Simulation summary

Calculations on KBrF2 (R-3m, rhombohedral) with HSE06 yield a theoretical Eg^dir of 4.433 eV. Calculations on HfOSe (P4/nmm) (on the lattice of HfOS) with GLLB-SC yield a theoretical Eg^dir of 1.187 eV. Calculations on B3N2P (I-4m2, tetragonal) (biaxially strained by +1.5% in the (110) plane) with LDA (VWN) yield a theoretical Eg^dir of 1.573 eV. With HSE06, we obtain for GeSi2 (Imma) a theoretical Eg^dir of 1.571 eV. Calculations on Rb2K2OBr2 (I4/mmm, tetragonal) with HSE06 yield a theoretical Eg^dir of 2.144 eV. When Ga0.8In0.2As (alloy, F-43m) is measured, the band gap is 1.13 eV (film, 300 K, direct; epitaxial single crystal on (100) GaAs, n = 1e17-1e18 cm-3, electroreflectance). Calculations on InGa4As5 (I-4m2) (on the lattice of InGa4P5) with GW (G0W0@r2SCAN) yield a theoretical Eg^dir of 1.842 eV. With PBEsol, we obtain for YInSe2 (R3m, rhombohedral) a theoretical Eg^dir of 1.533 eV. As measured, ZrO2 (monoclinic, P21/c) has a smallest direct gap of 5.3 eV (electron energy loss spectroscopy). Calculations on ZrO2 (C2/m, monoclinic) with DD-r2SCANH yield a theoretical Eg^dir of 7.301 eV.